Simulation summary

Compound	Space group	experiment	Method	Onset energy of strong light absorption (abs. coeff. 10/μm) [eV]	R at 589 nm [%]	589 nm refractive index	589 nm extinction coefficient	193 nm refractive index	193 nm extinction coefficient
Y3BiMo4N12	C2, #5	-	DSH	2.695	26.94	3.158	0.000	2.331	1.734
Sn2MgO3	Pmn2_1, #31	-	mBJ	2.333	21.21	2.704	0.094	1.612	0.735
SrMg2Al2N4	Cm, #8	-	HSE06	4.630	13.27	2.146	0.000	2.451	1.001
B2CSe	I-42d	-	LAK	4.342	23.71	2.898	0.002	3.925	2.427
CsNa5As2	P3m1, #156	-	r²SCAN	1.718	29.25	2.885	1.104	0.817	1.317
Cd4S3Se	Cm, #8	CdSe0.25S0.75 (alloy, P63mc): refractive index = 2.32 (film, transmission)	HSE06	3.488	17.99	2.462	0.151	2.732	1.306
BeCu2GeS4	C2	-	HSE06	2.875	23.34	2.869	0.000	2.764	1.574
Ca2AgAu3Si2S8	P2, #3	-	GGA-PBEsol	2.561	27.20	3.177	0.095	2.120	1.847